Simulation summary

Cd3ZnO4 in Cmmm, neutral Cd vacancy (site 2 of 2), 32-atom cell | DFT (LDA) (remark: doubtful) | net spin moment of the cell: 0.231 μB | largest spin moment on one atom: 0.028 μB
Pd2NiF8 in C2/m, (100) surface, 13.4 Å film | WC (remark: not the ground state) | density of states within about 0.2 eV of the Fermi level: 0.485 states/eV per atom | spin polarisation near the Fermi level: -39.14 % | largest spin moment on one atom: 1.559 μB
CoZnO2 in Pc, F substituting for O (next to 3 Co and 1 Zn), 1 in 16 | DFT (r2SCAN) (remark: doubtful: this method may have relaxed the cell to another structure than the given one) | density of states within about 0.4 eV of the Fermi level: 0.102 states/eV per atom | spin polarisation near the Fermi level: 12.66 % | net spin moment of the cell: 0.433 μB
Hf5Ti3C8 (hafnium titanium carbide) in P1, triclinic, neutral Ti-site vacancy (V_Ti) (site 1 of 3), simulation box of 48 atoms | DFT (r2SCAN) | mean outward shift of the defect site's first shell of neighbours: 0.103 Å | largest shift of a host atom: 0.110 Å
FeSnPb2O6 in R3 | r2SCAN+rVV10 (remark: doubtful) | lattice constant c: 19.02 Å
CuAlSSe in Cc, monoclinic, (010) facet, slab thickness = 11.5 Å | PET-OMat-S (machine-learned potential) | surface energy: 0.4 J/m²
zirconium(IV) silicate (ZrSiO4) in I41/amd, tetragonal, Ta dopant on a Zr site (Ta_Zr), on 1 of 8 sublattice sites | DFT (r2SCAN) | net spin moment of the cell: 1 μB | largest spin moment on one atom: 0.565 μB
Mg6VFeO8 (magnesium vanadium iron oxide) in P4/mmm, tetragonal, neutral O-site vacancy (v_O) (next to 2 Fe and 4 Mg), simulation box of 32 atoms | DFT (r2SCAN) | density of states within about 0.4 eV of the Fermi level: 0.194 states/eV per atom | spin polarisation near the Fermi level: 34.17 % | net spin moment of the cell: 12.63 μB | largest spin moment on one atom: 3.281 μB
In4AlAs3Sb2 in R3m | optPBE-vdW (remark: doubtful: it includes the strain energy of another functional's geometry) | energy of formation: -0.2 eV per atom
intermetallic SrAu6Ga4 in P-6m2, hexagonal, neutral Au-site vacancy (V_Au) (4-fold site), 33-atom supercell, referenced to the pure elements | MS1 (remark: doubtful: it includes the strain energy of another functional's geometry) | defect formation energy: 1.2 eV
L12 Ni3Ge | DFT (r2SCAN) | density of states within about 0.4 eV of the Fermi level: 0.649 states/eV per atom | shear modulus (Hill average): 97.17 GPa | Young's modulus (Hill average): 253.1 GPa | elastic constant C11: 308.1 GPa | elastic constant C12: 166.1 GPa | elastic constant C44: 119.8 GPa [expt.: C11 = 263 GPa (single crystal), C12 = 143 GPa (L12), C44 = 103 GPa (L12)]
YScTe3 (yttrium scandium telluride) in P21/m, monoclinic | DFT (r2SCAN) | energy of formation: -1.5 eV per atom
YFeGe2 (yttrium iron germanide) in R-3m, rhombohedral | DFT (PBEsol) (remark: not the ground state) | net moment: 0.2 μB per atom
UCd2O5 (uranium cadmium oxide) in C2/c, monoclinic, N dopant on an O site (N_O) (site 2 of 3), on 1 of 20 sublattice sites | SOGGA11 | net spin moment of the cell: 1 μB | largest spin moment on one atom: 0.487 μB
intermetallic SrRhSn in P4/nmm, tetragonal, (100) facet, slab thickness = 13.4 Å | r2SCAN+SOC (remark: doubtful: it includes the strain energy of another functional's geometry) | surface energy: 0.7 J/m²
HfNi2B2 in I4/mmm | DFT (PBEsol) | density of states within about 0.2 eV of the Fermi level: 0.536 states/eV per atom | shear modulus (Hill average): 158.5 GPa | Young's modulus (Hill average): 394.6 GPa | elastic constant C11: 403.8 GPa | elastic constant C12: 190.6 GPa | elastic constant C13: 166.2 GPa
Hf2Zr16Zn3N3 in P-1, far pair | HSEsol | density of states within about 0.4 eV of the Fermi level: 0.604 states/eV per atom
Zr4Co7Ge3Si3 in R3m, rhombohedral, neutral Co antisite on the Zr site (Co_Zr) (13-fold site), simulation box of 34 atoms | DFT (PBEsol) | density of states within about 0.4 eV of the Fermi level: 0.530 states/eV per atom | spin polarisation near the Fermi level: -5.09 % | net spin moment of the cell: 2.563 μB | largest spin moment on one atom: 1.379 μB
Sr3Ag9In2 in C2/m, La substituting for Sr (18-fold site), 1 in 6 | hybrid DFT (HSE06) | substitution energy: 0.0 eV
Rb3NbSeSTe2 in Cm, monoclinic | DFT (PBEsol) | hole mass (harmonic mean over directions): 0.916 m_e | shear modulus (Hill average): 4.26 GPa | Young's modulus (Hill average): 11.57 GPa | highest zone-centre vibration of the computed cell: 442.6 cm⁻¹ | energy of mixing from Rb3NbSe2Te2 and Rb3NbS2Te2 in the Fmm2 structure: -0.906 meV/atom | Poisson's ratio (Hill average): 0.357
Hf2GeN in P63/mmc, hexagonal | DFT (PBEsol) | density of states within about 0.2 eV of the Fermi level: 0.344 states/eV per atom
LaFeSi2 in Cmcm | optB88-vdW | theoretical band gap: 0.0 eV
MgRhIn2 in Cmcm, neutral N interstitial, 24-atom cell, from the pure elements | DFT (PBEsol) | defect formation energy: 0.7 eV
AgCoCl3 (silver cobalt chloride) in Cmc21, orthorhombic, freestanding sheet, 1-layer | r2SCAN+D3(BJ) (remark: not the ground state) | ionization potential: 6.5 eV